Simulation summary

When ε-indium sulfide (under uniaxial strain of +1.5% in the [0001] direction, other dimensions fixed) is calculated with PET-OMat-S (machine-learned potential), the strain energy per atom is 1.581 meV per atom and the σ (uniaxial, tension positive) is 1.473 GPa.
We ran HISS on HfTiNbSn in P4mm (biaxially strained by +1.6% in the (001) plane, cell otherwise fixed) and found that its theoretical band gap is 0.00 eV.
When B20 PtAl (ε_[110] = +1.5%, uniaxial) is calculated with HSEsol, the theoretical band gap is 0.00 eV. As measured, unstrained PtAl (cubic chiral B20 (FeSi type), P213) has a band gap of 0 eV (metallic, no gap).
When Ca2Li5Al2 in P4/mmm is calculated with PBEsol, the formation energy per atom is 0.01 eV atom⁻¹.
When Ga3Al5PAs7 in Pm (ε_[001] = +0.8%, uniaxial) is calculated with PET-OMAD-S (machine-learned potential), the V/N is 22.6 Å^3/atom.
We ran LDA on RuRhCo2Al4 in I4/mmm (-1.5% (001) biaxial strain) and found that its electronic DOS in a window of about ±0.2 eV centered on the Fermi energy is 0.281 states/eV per atom.
We ran PBEsol+D3(BJ) on fluorine (F) in I4/m and found that its V/N is 14.5 Å^3/atom.
When MgTiNi4 in F-43m (on the lattice of MgZrNi4) is calculated with revTPSS, the electronic DOS in a window of about ±0.2 eV centered on the Fermi energy is 0.773 states/eV per atom.
We ran GW (G₀W₀@r²SCAN) on Li2Ba2BiSb in Imma (biaxially strained by +2% in the (001) plane, cell otherwise fixed) and found that its theoretical band gap is 0.93 eV.
We ran HSEsol on AgScSeS in R3m (at the lattice parameters of AgInSeS) and found that its theoretical band gap is 2.10 eV.
When TiRuPtAl in I-4m2 is calculated with HSE06 (remark: without LO-TO splitting), the highest optical phonon frequency at Γ is 335 cm⁻¹.
We ran r2SCAN on niobium monosulfide (NbS) in I4_1md and found that its bulk elastic modulus is 190 GPa.
When GaGeBi2 in Fm-3m is calculated with HSE06 (remark: without LO-TO splitting), the highest optical phonon frequency at Γ is 101 cm⁻¹.
When HMnOI in Pmc2_1 (-2% (010) biaxial strain) is calculated with r2SCAN, the V/N is 16.5 Å^3/atom.
We ran PBEsol on CaAsF in Cmcm (remark: without LO-TO splitting) and found that its highest optical phonon frequency at Γ is 333 cm⁻¹.
We ran PBEsol on Ca8Mg5Zn in Cmmm (at p = 1 GPa) and found that its electronic DOS in a window of about ±0.4 eV centered on the Fermi energy is 0.795 states/eV per atom.
When Rb2Na2Ag2SbP in Pm is calculated with HSE06, the theoretical band gap is 1.28 eV.
When Y3Sc2GaN6 in Pmm2 (at the lattice parameters of Y3Sc2InN6) is calculated with HSE06, the theoretical direct gap Eg,dir is 1.419 eV.
When Rb4HfSe4 in I-42m is calculated with r2SCAN, the V/N is 49.7 Å^3/atom.
We ran r2SCAN on FeIn3 in P4_2/mnm (remark: doubtful: a missing or small moment may come from starting with too little spin, or none) and found that its D_calc is 7.985 g/cm3, its mean NN distance is 2.605 angstrom, its length of lattice vector a is 6.820 angstrom, its lattice constant c is 7.160 angstrom and its mean Fe-site bond distance (CN = 9) is 2.693 angstrom.
We ran MS-B86bl on FeCo15Ni4 in P4/mmm (at p = 7.5 GPa) and found that its theoretical band gap is 0.00 eV.
When Co2Al3 in P-3m1 is calculated with PBEsol, the formation energy per atom is -0.46 eV atom⁻¹.
We ran r2SCAN on Tl2MnSnTe4 in I-42m and found that its formation energy per atom is -0.41 eV atom⁻¹.
We ran r2SCAN on Li2FeBr5 in Cm (remark: doubtful) and found that its average electron effective mass is 6.17 m0.